Calculated properties

Q: What does DFT-PBEsol give for monoclinic ordered Mg0.125Zn0.875O [#8] (uniaxial strain ∥ [100]: +2%)?
A: The lattice constant a is 22.02 Å, the lattice constant b is 3.226 Å, the lattice constant c is 5.583 Å, the density is 5.306 g/cm³, the mean distance to the nearest neighbour is 1.975 Å and the shortest distance from Mg to its first shell of neighbours is 1.963 Å.

Task: estimate the DFT-PBE result for monoclinic CuCo2InO4 [#12].
Answer: density of states within about 0.2 eV of the Fermi level 0.425 states/eV per atom

Q: What does GLLB-SC give for a 2D form of Bi2Sb4Se6Te3 (both in-plane lattice constants changed by +1.2%)?
A: The computed smallest direct gap is 1.659 eV.

Task: estimate the rVV10 result for NaCl-type tin telluride.
Answer: density 6.055 g/cm³
In experiments on it, the density is 6.445 g/cm³ (cubic, 298 K).

Q: What does DFT-r2SCAN give for orthorhombic PdNiGe2 [#26] (uniaxial strain ∥ [010]: -2.25%)?
A: The density of states within about 0.2 eV of the Fermi level is 0.231 states/eV per atom.

Task: estimate the PET-MAD-S 1.6 (machine-learned potential) result for hexagonal ordered Ga0.25Sc0.75N [#187].
Answer: formation energy -1.64 eV/atom

Q: What does PET-OMat-S (machine-learned potential) give for orthorhombic ordered Sc0.6Al0.4N [#71] (-1% isotropic strain within the (001) plane)?
A: The energy relative to the unstrained cell is 3.207 meV/atom and the mean in-plane stress, positive in tension is -4.983 GPa.

Task: estimate the RPBE result for rhombohedral Sr3LaSi8 [#155].
Answer: volume 24.0 Å³/atom

Q: What does DFT-PBEsol give for monoclinic ordered Mg0.5Zn0.5O [#12]?
A: The volume is 9.5 Å³/atom.

Q: What does DFT (LDA) give for orthorhombic Sn2Si5Ge7 [#44] (Imm2 configuration, 43% heteroatomic pairs) (remark: doubtful: it includes the strain energy of another functional's geometry)?
A: The formation energy is 0.05 eV/atom.

Q: What does DFT-PBEsol give for monoclinic ordered Cd0.25Zn0.75O [#8] (+2% (100) biaxial strain, out-of-plane dimension fixed) (remark: doubtful: the gap is so narrow that the bands may be inverted)?
A: The hole mass (harmonic mean over directions) is 0.195 m_e.

Q: What does HSE06@PBE give for γ-GaSe [R3m] (+1.2% biaxial strain in the (0001) plane)?
A: The computed band gap is 1.38 eV.
As measured, unstrained GaSe (R3m) has a band gap of 2.0 eV.